DFT results

Task: estimate the r2SCAN+U result for HgNpO4 [Immm].
Answer: net magnetization 0.00 μ_B/atom

Q: What does optB86b-vdW give for 1T-PdS2?
A: The cell volume per atom is 17.2 Å3/atom.
Experimentally, PdS2 (Pbca) has a volume of 18.99 Å³/atom (diffraction).

Task: estimate the r2SCAN+U, with HSE06's ε∞ result for Sr2CuO3 [Immm].
Answer: ε(0) 11.6

Task: estimate the r²SCAN result for the (001) surface of La3BiO7 [Cmcm].
Answer: E_surf 1.03 J m-2

Task: estimate the DFT-LDA result for the (100) surface of Ir3Ge2Te [P21/c].
Answer: work function Φ 4.86 eV

Task: estimate the Boltzmann equation in r2SCAN+U, with Mg's mass set to 58.7 result for MgNiO2 [I41/amd] (temperature: 300, grain: 20, mass of: Mg, mass: 58.7).
Answer: mean relative phonon linewidth at 300 K (BTE, r2SCAN+U, one element's mass changed) 1.54 %, interband tunnelling share of the lattice thermal conductivity at 300 K (Boltzmann equation, r²SCAN+U, modified mass for one element) 1.55 %, four-phonon scattering fraction for heat-carrying phonons at 300 K (BTE, r2SCAN+U, one element's mass changed) 7.2 % and phonon mean free path at 50% cumulative lattice thermal conductivity at 300 K (BTE, r2SCAN+U, one element's mass changed) 397.0 nm

Task: estimate the r²SCAN result for RaNiO3 [P63/mmc] (temperature: 300).
Answer: κ_L along the highest-κ direction at 300 K (r2SCAN, BTE) 58.19 W/m·K, average lattice thermal conductivity κ_L at 300 K without isotope scattering (Boltzmann transport equation, r2SCAN) 23.03 W/m·K, proportion of heat-carrying phonon scattering due to four-phonon interactions in an r2SCAN BTE calculation at 300 K 12.0 %, phonon mean free path at which the normalized cumulative κ_L reaches 0.5 (BTE with r2SCAN, T = 300 K) 41.0 nm, κ_lat along the a axis at 300 K from the phonon Boltzmann equation in r2SCAN 3.14 W/m·K and lattice thermal cond. κ_latt ∥ b (T = 300 K, r2SCAN, Boltzmann eq.) 3.14 W/m·K

Task: estimate the HSE result for BiCl3 [R-3c].
Answer: calculated minimum direct energy gap 3.03 eV